Within DFT (LDA), Al9 Ir2 (space group P2$_1$/c) (-1.2% strain applied along the [001] axis) is found to have a density of states within about 0.4 eV of the Fermi level of 0.223 states/eV per atom. Within DFT-PBE, Ca1 Mn2 O4 (space group C2/c) is found to have a volume of 12.2 Å³ per atom. As measured, Ca1 Mn2 O4 (Pbcm) has a volume of 10.91 Å³/atom (300 K, diffraction). Eu1 O2 Sr1 (space group P2/m) (+3.6% strain applied along the [001] axis) was studied in HSEsol, where its net magnetic moment equals 1.75 μB per atom. Within DFT-PBE, a freestanding sheet of Ga2 Se1 Te2 (fixed Sb$_2$SeTe$_2$ cell) is found to have a lowest optical phonon at the zone centre (negative if imaginary) of -99.88 cm⁻¹. Within DFT-PBE, Mg1 O6 Zn5 (space group P3m1) (+3% (10$\bar{1}$0) biaxial strain) is found to have a computed smallest direct gap of 1.054 eV. Al1 Ga3 O6 (space group R3) (+3% (0001) biaxial strain) was studied in GFN1-xTB (tight binding), where its volume equals 10.7 Å³ per atom. Within rev-vdW-DF2, Mo2 Nb1 S8 W1 (space group Pmm2) (-1% strain applied along the [010] axis) is found to have a density of states within about 0.4 eV of the Fermi level of 0.242 states/eV per atom, an energy relative to the unstrained cell of 0.505 meV/atom and a uniaxial stress, positive in tension of -0.641 GPa. tetragonal perovskite SrRuO$_3$ (space group I4/mcm) (+1.2% strain applied along the [110] axis) was studied in DFT (LDA), where its net magnetic moment equals 0.12 μB per atom. Measurements on unstrained SrRuO3 (Pnma) find a saturation moment per atom of 0.32 μB. Hf3 N4 Nb1 (space group P4/mmm) was studied in revPBE, where its density of states within about 0.2 eV of the Fermi level equals 0.345 states/eV per atom. Within revTPSS, a sheet of Hf2Se3S (+0.8% uniaxial strain along a shortest lattice vector) is found to have a hole mass (harmonic mean over directions) of 0.193 m_e. Bi1 K1 O6 Zr2 (space group Pmm2) (at p = 7.5 GPa) was studied in DFT-PBEsol, where its computed band gap equals 3.49 eV. Within DFT-PBE, LiMgAuSn (space group F-43m) (on the lattice of LiMgPdSn) is found to have an elastic constant C44 of 59.29 GPa and a Poisson's ratio (Hill average) of 0.371.